First-principles data

We ran DFT-LDA on Fe2MnNi (Fm-3m, no. 225) and found that its net magnetic moment μ is 1.79 Bohr magnetons per atom.
When AuCo2Sn2 (Pmma, no. 51) is calculated with DFT-LDA, the net magnetic moment μ is 0.00 Bohr magnetons per atom.
We ran r2SCAN meta-GGA on Mn5B2 (C2/c, no. 15) (remark: doubtful) and found that its net magnetic moment μ is 0.14 Bohr magnetons per atom.
When Mn2PtNiN (P4/mmm) (at 10 GPa) is calculated with WC, the net magnetic moment μ is 1.41 Bohr magnetons per atom.
When BaVH6 (R-3, no. 148) is calculated with HSE06 hybrid DFT, the net magnetic moment μ is 0.12 Bohr magnetons per atom.
When Cu2CoCl4 (I-42m) is calculated with mTASK, the net magnetic moment μ is 0.43 Bohr magnetons per atom.
When Co2PdFe4 (I4mm, no. 107) (biaxial ε_∥ = -1.6%, (110) plane) is calculated with HSE06 hybrid DFT, the net magnetic moment μ is 2.27 Bohr magnetons per atom.
When ErFeC2 (Amm2, no. 38) is calculated with HSE06 hybrid DFT, the net magnetic moment μ is 1.32 Bohr magnetons per atom.
We ran TM on RhCo2Ir2Al5 (P4/mmm, no. 123) (same cell size and shape as RhCo2Ni2Al5) and found that its net magnetic moment μ is 0.07 Bohr magnetons per atom.
We ran vdW-DF-C09 on Fe3Pt2 (P6_3/mmc, no. 194) and found that its net magnetic moment μ is 1.98 Bohr magnetons per atom.
When HgCoC4N4Se4 (I-4, no. 82) is calculated with DFT-LDA, the net magnetic moment μ is 0.21 Bohr magnetons per atom.
We ran PBEsol+SOC on L10 iron palladium (P4/mmm, no. 123) (UUD spin structure) and found that its net magnetic moment μ is 0.53 Bohr magnetons per atom. Measurements on FePd (alloy, Fm-3m) find a saturation moment per atom of 1.685 μB (magnetic induction).
We ran HSE06 hybrid DFT on Mg2RuFeO6 (R3, no. 146) (R3-ordered, unlike-pair fraction 100%) (remark: doubtful: the run may have ended in a false, metastable or unconverged electronic or spin state) and found that its net magnetic moment μ is 0.40 Bohr magnetons per atom.
We ran HSE06 hybrid DFT on FeTiO3 (iron(II) titanate) (Pnma, no. 62) (same cell size and shape as CdTiO3) and found that its net magnetic moment μ is 0.80 Bohr magnetons per atom.
We ran revTPSS on vanadium dioxide(R) (-0.75% [110] uniaxial strain) and found that its net magnetic moment μ is 0.33 Bohr magnetons per atom.
We ran rMS-RPBEl on FeCo2Cd (P4/mmm) and found that its net magnetic moment μ is 1.55 Bohr magnetons per atom.